Lattice constant c, by material and method

Y2CI2 (P-3m1). Experiment gives 10.404 Å. Calculations give 10.48 Å with r2SCAN+D3(BJ) and 10.64 Å with HSE06+D3.

Sr3ZnIrO6 (R-3c). Experiment gives 11.203 Å (powder) and 11.214 Å (powder X-ray diffraction). Calculations give 11.27 Å with PBEsol.

Ti5Ge3 (P63/mcm). Experiment gives 5.228 Å (D8_8), 5.23 Å (D8_8) and 5.223 Å (Mn5Si3 type, X-ray diffraction). Calculations give 5.198 Å with r²SCAN, 5.21 Å with BEEF-vdW, 5.171 Å with SCAN, 5.152 Å with vdW-DF-cx, 5.091 Å with LDA, 5.17 Å with PBE0, 5.149 Å with PBEsol and 5.154 Å with revTPSS.

Sr3MgNb2O9 (P-3m1). Measurements give 6.942 Å (powder X-ray diffraction). Calculations give 7.004 Å with PBE.

ZrS2 (P-3m1). In the lab it is 5.821 Å (trigonal layered 1T, literature experiment), 5.817 Å (hexagonal, single crystal) and 5.85 Å (C6 (CdI2 type), 298 K). Calculations give 5.717 Å with PBE+D3(BJ).

TaSe2 (R-3m). Experiment gives 19.1 Å (3R, phase reported at Ta excess x 0.03-0.25) and 19.101 Å (CdCl2 type, X-ray powder diffraction). Calculations give 19.43 Å with rVV10, 19.22 Å with r2SCAN+D3(BJ) and 18.95 Å with PBE+D3(BJ).

Re2C (P63/mmc). Experiment gives 9.858 Å (powder XRD). Calculations give 9.779 Å with LDA, 9.785 Å with PBE0, 9.844 Å with r²SCAN, 9.897 Å with PBE, 9.832 Å with PBEsol, 9.898 Å with BEEF-vdW, 9.788 Å with HSE06 and 9.749 Å with HSEsol.

β-TiCl3. Experiment gives 5.82 Å (β, X-ray diffraction). Calculations give 5.637 Å with rev-vdW-DF2 and 5.644 Å with PBE+D3(BJ).

Fe3Sn2 (R-3m). Measurements give 19.845 Å (rhombohedral) and 19.8 Å. Calculations give 19.44 Å with PBEsol.

tetragonal Ru2Sn3. Measurements give 9.916 Å (tetragonal Ru2Sn3 type, 298 K) and 9.915 Å (tetragonal Ru2Sn3 type, 298 K). Calculations give 9.896 Å with PBEsol.

YLiSi (P-62m). Measurements give 4.212 Å (X-ray diffraction). Calculations give 4.206 Å with PBEsol.

O3-NaCrO2 (R-3m). In the lab it is 15.94 Å (α-NaFeO2 type) and 15.9 Å (CsCl2I type). Calculations give 15.79 Å with PBEsol and 15.98 Å with PBE.